- α-WO3 (space group #129): RS-DDH calculated band gap 1.96 eV; vs measured: WO3 (γ, monoclinic I): band gap = 2.6 eV (298 K)
- tetragonal Mg4RhAg (space group #123): WC calculated band gap 0.00 eV
- triclinic Hf2NbV5S12 (space group #1): HSE calculated band gap 1.34 eV
- rhombohedral RaSrSTe (space group #160), +1% uniaxial strain along [0001]: r2SCAN+rVV10 calculated band gap 1.99 eV
- rhombohedral VB2 (space group #166), on the lattice of WB2: mBEEF calculated band gap 0.00 eV; vs measured: unstrained VB2 (P6/mmm): band gap = 0 eV (a metal, no gap)
- tetragonal Ta4RhAu3 (space group #139): GGA-PBEsol calculated band gap 0.00 eV
- orthorhombic BaSr5Si2O10 (space group #42), -3.6% biaxial strain in the (001) plane: evGW@r2SCAN calculated band gap 6.18 eV
- tetragonal Al3NAs2 (space group #119): AK13 calculated band gap 1.02 eV
- L12 ZrPt3: optB88-vdW calculated band gap 0.00 eV
- trigonal TaSnSSe3 (space group #156), +4.5% shear strain between [11-20] and [1-100]: HSE06+D3(BJ) calculated band gap 0.00 eV
- Ba2SrO3 (space group Immm), -1.5% uniaxial strain along [010]: HSE calculated band gap 3.40 eV
- monoclinic ordered Sc0.5Ga0.5N (space group #10), +1.2% biaxial strain in the (100) plane: TASK calculated band gap 2.11 eV
- cubic HgRhNiIn (space group #216): HSE calculated band gap 0.00 eV
- 2H-MoTe2 (space group P63/mmc), -1.5% uniaxial strain along [0001]: rev-vdW-DF2 calculated band gap 0.65 eV; vs measured: unstrained MoTe2 (P63/mmc): band gap = 1.0 eV (indirect, bulk)
- monoclinic Li2CdSnSe2Te2 (space group #5), on the lattice of Li2CdGeSe2Te2: DD-RSH-CAM calculated band gap 2.24 eV
- Co2FeAl (space group Fm-3m), -2.4% uniaxial strain along [001]: HSE calculated band gap 0.00 eV